Compound, Space group, Functional, V0 (RPA) [Å³/atom], observed
BiIn4Te3, "I4/mmm, no. 139", the RPA on the volume (on r2SCAN's orbitals), 29.51, -
stumpflite (PtSb), -, the RPA on the volume (on r2SCAN's orbitals), 20.71, volume 20.10 Å³/atom (diffraction)
Ni5Si3, P63/mcm, the RPA on the volume (on r2SCAN's orbitals), 11.41, -
CaPdCu, "Imma, no. 74", the RPA on the volume (on r2SCAN's orbitals), 17.85, -
CdI2-type titanium(IV) telluride, -, the RPA on the volume (on r2SCAN's orbitals), 26.89, volume 26.76 Å³/atom (diffraction)
ThSn2, "Cmcm, no. 63", the RPA on the volume (on r2SCAN's orbitals), 27.61, volume 27.79 Å³/atom (diffraction)